Calculated properties

We ran HSE06@PBE on antimony substituting for lead (Sb_Pb) in cotunnite (PbCl2) (12.5% Sb doping) and found that its calculated widest gap near the Fermi level is 2.248 eV, its calculated gap between filled and empty levels is 1.563 eV, its net spin moment of the cell is 1 μB and its largest spin moment on one atom is 0.318 μB. When PbCl2 (Pnma) is measured, the band gap is 4.86 eV (probably a direct gap, at an unstated temperature, from optical spectra, on microcrystals embedded in NaCl).
When WMoTe4 (Pmn21) is calculated with r2SCAN (remark: doubtful: it includes the strain energy of another functional's geometry), the energy of formation is -0.17 eV/atom.
When MoAl12(001) surface (Im-3) (7.5-Å-thick slab) is calculated with PBEsol, the mean distance to the nearest neighbour is 2.675 Å, the distance between the film's outermost nuclei is 6.297 Å and the shortest distance between two atoms is 2.642 Å.
We ran PBE on a (001) slab of NiSi (slab thickness of about 8 Å) and found that its density of states within about 0.2 eV of the Fermi level is 0.476 states/eV per atom.
When TiCuAl4 (P4/nmm) is calculated with PET-OMAD-S (machine-learned potential), the bulk modulus is 87 GPa.
We ran PBE on CoNiGeSi(001) surface (P21) (9.2-Å-thick slab) and found that its density of states within about 0.2 eV of the Fermi level is 0.484 states/eV per atom.
We ran PBE on WAlN2 (Cm) and found that its density is 10.28 g/cm³, its mean distance to the nearest neighbour is 2.050 Å, its lattice constant a is 11.68 Å, its lattice constant b is 2.820 Å, its lattice constant c is 7.519 Å and its β of the conventional cell is 110.8 °.
We ran PET-OMat-S (machine-learned potential) on HgIn2Se4 (C2) and found that its volume is 30.6 Å³/atom. When HgIn2Se4 (I-4) is measured, the volume is 28.00 Å³/atom (diffraction).
When wurtzite GaP(11-20) surface (7.8-Å-thick slab) is calculated with revPBE, the surface energy is 0.54 J/m2. When GaP (zinc-blende, F-43m) is measured, the surface energy is 1.9 J/m² ((110) face).
We ran PBE on tetragonal Pt2Si(101) surface (9.8-Å-thick slab) and found that its work function is 4.95 eV. In experiments on Pt2Si (I4/mmm), the work function is 5.17 eV (photoemission in ultrahigh vacuum).
We ran PBEsol on Sn substituting for Sb in Ga4PAs2Sb (I-4) (1 in 4) (remark: doubtful) and found that its net spin moment of the cell is 0.215 μB and its largest spin moment on one atom is 0.046 μB.
We ran PBE on Pt3PdBiSb7 (R3) and found that its volume is 23.8 Å³/atom.
When Eu4SeS3 (Pm-3m) is calculated with MACE-MPA-0 (machine-learned potential), the shear modulus (Hill average) is 34.46 GPa, the Young's modulus (Hill average) is 83.82 GPa, the highest zone-centre vibration of the computed cell is 197.9 cm⁻¹, the energy of mixing from EuS and EuSe in the Fm-3m structure is 20.37 meV/atom, the Poisson's ratio (Hill average) is 0.216 and the longitudinal speed of sound in a polycrystal is 3.907 km/s.
We ran PET-OMAD-S (machine-learned potential) on SnC3Si8 (Cm) and found that its energy of formation is 0.14 eV/atom.
When Cu2HgZn(110) surface (Pmmm) (4.3-Å-thick slab) is calculated with PBEsol, the mean distance to the nearest neighbour is 2.583 Å, the distance between the film's outermost nuclei is 2.491 Å and the shortest distance between two atoms is 2.517 Å.
When a neutral indium-site vacancy (V_In) (site 3 of 5) in In5Al3N8 (Cm) (32-atom supercell, elemental reference states) is calculated with PBEsol, the defect formation energy is 6.29 eV.